DFT results

Calculations on ordered AgCl0.6Br0.4 [Immm, no. 71] with PBE+rVV10L+U yield an effective mass of electrons of 0.23 m0. Calculations on Hg2CdSeTe2 [Imm2, no. 44] with DFT-PBE yield a cell volume per atom of 34.5 Å^3/atom. With DFT-r2SCAN, we obtain for Ru3RhCo2Al6 [Cmmm, no. 65] a distance from cobalt to the furthest atom in its first coordination sphere of 2.530 Å. Calculations on IrCo3 [P-6m2, no. 187] with DFT-PBEsol yield a cell length a of 2.581 Å, a unit cell dimension c of 8.043 Å, a density ρ of 13.20 g cm⁻³, an average distance from each atom to its closest neighbor of 2.465 Å, a d_min(Co–first shell) of 2.427 Å and a distance from cobalt to the furthest atom in its first coordination sphere of 2.581 Å. Calculations on Pb2HfZrO6 [P4/mmm, no. 123] with HSE06@PBE yield a computed band-gap energy of 3.51 eV. With rVV10, we obtain for 1T-hafnium diselenide (biaxial ε_∥ = +1.6%, (0001) plane) a computed band-gap energy of 0.34 eV. Experiment gives unstrained HfSe2 (P-3m1) a band gap of 1.1 eV. With PET-OMat-S (machine-learned potential), we obtain for PbSnSeTe [P4/mmm, no. 123] (under an applied pressure of 4 GPa) a cell volume per atom of 29.4 Å^3/atom. With DFT-PBE, we obtain for AgAu5Sn2 [Pm, no. 6] an E_form of -0.03 eV/atom. Calculations on ordered Al0.5In0.5Sb [P-4m2, no. 115] (ε = +1.5% along [001], all other strain components zero) with HSE06@PBE yield a computed smallest valence-to-conduction band gap at the same k-point of 1.203 eV. Calculations on Pb2TiSnO6 [Amm2, no. 38] (+2.25% shear, axes [001] and [010]) with PBEsol+U yield an effective mass of electrons of 0.42 m0. With DFT-r2SCAN, we obtain for ZnSn3O4 [P4mm] a hole effective mass (harmonic mean over directions) of 0.845 m0. Calculations on a sheet of GaS with DFT-PBEsol yield an effective mass of electrons of 0.52 m0. Calculations on Cd2LiGe [F-43m, no. 216] (under an applied pressure of 3 GPa) with DFT-r2SCAN yield a cell length a of 6.669 Å, a density ρ of 6.815 g cm⁻³, an average distance from each atom to its closest neighbor of 2.888 Å, a d_min(Li–first shell) of 2.888 Å, a distance from lithium to the furthest atom in its first coordination sphere of 2.888 Å and a ΔV/V of -4.895 %. Calculations on InGaN2 [Cm] (+5.4% shear strain between [100] and [010]) with PBE0@PBE yield a computed smallest valence-to-conduction band gap at the same k-point of 1.995 eV. Experiment gives In0.5Ga0.5N (alloy, wurtzite, P63mc) a band gap of 1.75 eV (film, 295 K, optical absorption). Calculations on pyrochlore La2Ti2O7 [Fd-3m] (-1% biaxial strain in the (001) plane) with DFT-r2SCAN yield a lowest q = 0 optical phonon frequency ν_opt (minus sign if imaginary) of -83.36 cm^-1. Calculations on In5Cl9 [R-3c] with DFT-PBEsol yield an effective mass of electrons of 0.54 m0. With DFT-PBEsol, we obtain for Ti4MoAl3 [Cm] (-1% biaxial strain in the (100) plane) a cell volume per atom of 15.6 Å^3/atom. Calculations on Li6O2ClBr [P4/mmm, no. 123] (+3.6% [001] uniaxial strain) with MACE-MPA-0 (machine-learned potential) yield a cell volume per atom of 12.6 Å^3/atom. With DFT-PBE, we obtain for SnHf3O8 [Immm] (on the lattice of SnGe3O8) a hole effective mass (harmonic mean over directions) of 1.752 m0. With PET-OMAD-S (machine-learned potential), we obtain for ZrW2MoN4 [P2/m, no. 10] a Hill shear modulus of 188.2 GPa and a Hill Young's modulus E_H of 473.6 GPa. With PBEsol+D3, we obtain for 8H-zinc(II) sulfide [P63mc, no. 186] ((10-10) biaxial strain, ε_∥ = +1%, ε_⊥ = 0) a computed smallest valence-to-conduction band gap at the same k-point of 2.279 eV. When unstrained ZnS (8H, P63mc) is measured, the band gap is 3.83 eV. Calculations on CdFeTe2 [P-4m2] with DFT-PBE yield a maximum spin magnetic moment on a single atom of 3.023 μ_B. Calculations on TlIn2 [P6/mmm, no. 191] (at the lattice parameters of TlBi2) with DFT-PBEsol (remark: doubtful) yield a DOS near E_F (about ±0.2 eV) of 0.529 states/eV per atom and a ⟨v_F⟩ of 9.131 10⁵ m/s. With MACE-MPA-0 (machine-learned potential), we obtain for AgPt [P3m1] a cell volume per atom of 16.6 Å^3/atom. Calculations on a sheet of TaReS2Se2 with DFT-r2SCAN yield a conduction band minimum below the vacuum level of 4.41 eV. Calculations on Y3Cu2 [P63/m, no. 176] (biaxial ε_∥ = +1%, (11-20) plane) with PET-OMat-S (machine-learned potential) yield a cell volume per atom of 24.1 Å^3/atom. Calculations on Ba2PbGeF12 [C2/m, no. 12] (ε = -4.5% along [010], all other strain components zero) with DFT-PBEsol yield a hole effective mass (harmonic mean over directions) of 3.008 m0, a strain energy E_s of 11.43 meV per atom and an applied uniaxial stress (σ > 0 for tension) of -5.177 GPa. Calculations on ZrMoN2 [P4/mmm, no. 123] with DFT-PBEsol yield a DOS near E_F (about ±0.2 eV) of 0.662 states/eV per atom and a ⟨v_F⟩ of 4.866 10⁵ m/s. With PBE+D3(BJ), we obtain for ordered SnS0.5Se1.5 [P-3m1, no. 164] (ordering with P-3m1 symmetry, 25% of pairs unlike) an energy difference ΔE with respect to the P3m1 ordered configuration of 0.210 meV per atom. Calculations on cuprite dicopper oxide (biaxial ε_∥ = -1.5%, (001) plane) with DFT-PBEsol yield a strain energy E_s of 0.837 meV per atom and an average in-plane stress (tensile positive) of -0.644 GPa. With DFT-PBE, we obtain for CdHgAsI [R3m, no. 160] ((11-20) biaxial strain, ε_∥ = +2.25%, ε_⊥ = 0) an average distance from each atom to its closest neighbor of 2.721 Å, a d_min(I–first shell) of 3.075 Å and a distance from iodine to the furthest atom in its first coordination sphere of 3.419 Å. With DFT-r2SCAN, we obtain for a 2D sheet of HgBr2 (mercury(II) bromide) an average distance from each atom to its closest neighbor of 2.659 Å, a geometric thickness (center to center of the outermost atoms) of 3.326 Å, a cell length a of 4.150 Å and an average Br-site bond length (2 nearest neighbors) of 2.659 Å.